DFT results

compound & symmetry & system & functional & remark & result & expt. \\
\hline
Mo8CuAg & P-1 & - & HISS & - & volume 15.3 Å³/atom & - \\
MoRh3Al2 & P4/mmm & - & GGA-PBEsol & - & formation energy -0.76 eV/atom & - \\
Nb2Zn & I4/mcm & - & PBEsol+DMFT & - & largest lasting moment of a d shell in the paramagnet 0.125 μB; largest instantaneous moment of a d shell 1.781 μB; mass enhancement of the quasiparticles 1.124 & - \\
Ag2Zn2TeO6 & C2/m & - & MACE-MPA-0+D3(BJ) (machine-learned potential) & - & volume 14.2 Å³/atom & - \\
SbAsS2F2 & Pmn2_1 & - & HSE06+D3(BJ) & - & formation energy -1.05 eV/atom & - \\
TiPt2 & Cmcm & - & GGA-PBEsol & - & phonon-limited resistivity at 300 K 64.2 μΩ cm & - \\
ZrCuAg & I4mm & - & GGA-PBEsol & without LO-TO splitting & highest zone-center phonon frequency 213 cm-1 & - \\
Cd2GeS4 & I-4 & - & GGA-PBEsol & - & shear modulus (Hill average) 18.79 GPa; Young's modulus (Hill average) 47.85 GPa; elastic constant C11 57.55 GPa; elastic constant C12 37.42 GPa; elastic constant C13 23.78 GPa & - \\
K2HgTe & Fm-3m & - & GGA-PBEsol & - & elastic constant C44 13.56 GPa; Poisson's ratio (Hill average) 0.238; longitudinal speed of sound in a polycrystal 2.543 km/s; transverse speed of sound in a polycrystal 1.492 km/s; elastic Debye temperature 151.7 K & - \\
Sr4PoS3 & Pm-3m & - & PET-MAD-S 1.6 (machine-learned potential) & - & bulk modulus 47 GPa & - \\
Al5N2Sb2P & Cm & - & HISS & - & density of states within about 0.4 eV of the Fermi level 0.115 states/eV per atom & - \\
Ag2Al2S3O & Pc & - & GW (G0W0 from r2SCAN) & - & theoretical band gap 2.84 eV & - \\
CdSbP & P1 & - & SG4 & - & volume 25.4 Å³/atom & - \\
Li2BiSbSe4 & P2/m & - & HSE & - & theoretical smallest direct gap 1.293 eV & - \\
cubic tin dioxide & Pa-3 & +1% uniaxial strain along [111], other dimensions held & HSE & - & theoretical band gap 2.54 eV & unstrained SnO2 (phase not stated): band gap 3.6 eV (macroscopic bulk) \\
TiNiCuAl & F-43m & -1% biaxial strain in the (001) plane & EAM (force field) & - & lowest optical phonon at the zone centre (negative if imaginary) 161.4 cm⁻¹ & - \\
ordered AlP0.5Sb0.5 & Pmc2_1 & +1.2% uniaxial strain along [001] & r²SCAN & doubtful & mean electronic relative permittivity 9.025; long-wavelength refractive index (mean over directions) 3.004 & - \\
HfSn3S3Se5 & P3m1 & +0.5% uniaxial strain along [11-20] & HSE06+D3(BJ) & - & volume 23.4 Å³/atom & - \\
ZnY3N & Pmmm & - & r²SCAN & - & lowest optical phonon at the zone centre (negative if imaginary) 65.69 cm⁻¹ & - \\
AgSc2AsSe2 & I-4m2 & - & optB86b-vdW & - & volume 27.5 Å³/atom & - \\
AgBrCl & P2_1/m & - & rVV10 & without LO-TO splitting & highest zone-center phonon frequency 225 cm-1 & - \\
spinel cadmium aluminate & - & - & GGA-PBEsol & without LO-TO splitting & highest zone-center phonon frequency 761 cm-1 & - \\
LaIrSiC & P4/nmm & - & HSE & - & volume 17.2 Å³/atom & - \\
Fe3Pt3Sb2As & P-6 & - & MS0 & - & density of states within about 0.2 eV of the Fermi level 0.466 states/eV per atom; spin polarisation near the Fermi level -3.01 %; largest spin moment on one atom 2.751 μB & - \\
NaIrSe2 & P-3m1 & - & HSE & - & theoretical smallest direct gap 1.971 eV & - \\
TaWAs2 & Imm2 & - & PET-OMAD-S (machine-learned potential) & - & volume 16.5 Å³/atom & - \\
zinc-blende gallium antimonide & - & - & GGA-PBEsol & - & shear modulus (Hill average) 31.00 GPa; Young's modulus (Hill average) 77.55 GPa; elastic constant C11 81.22 GPa; elastic constant C12 37.22 GPa; elastic constant C44 39.01 GPa; Poisson's ratio (Hill average) 0.251 & shear modulus 34.2 GPa (isotropic average of measured elastic constants), Young's modulus 88 GPa (zincblende, isotropic polycrystal average), C11 88.39 GPa (298 K, ultrasonic wave velocities), C12 40.2 GPa (zincblende, 300 K), C44 43.2 GPa (cubic), Poisson's ratio 0.31 (zincblende) \\
FeV2S6 & C2/m & - & PBEsol+DMFT & - & theoretical band gap 0.00 eV & - \\
CsNaHgS2 & I-4m2 & - & PET-OMat-S (machine-learned potential) & - & elastic constant C44 5.33 GPa; Poisson's ratio (Hill average) 0.288; longitudinal speed of sound in a polycrystal 2.627 km/s; transverse speed of sound in a polycrystal 1.434 km/s; elastic Debye temperature 154.6 K & - \\
Nb2Si3C5 & P3m1 & - & DFT-LDA & doubtful: it includes the strain energy of another functional's geometry & formation energy 0.08 eV/atom & - \\
ZnRhF6 & R-3 & +2.4% biaxial strain in the (0001) plane, other dimensions held & HISS & - & net magnetic moment 0.12 μB/atom & - \\
B3Al2P2Sb3 & R3m & - & r²SCAN & - & mean electron effective mass 0.34 m_e & - \\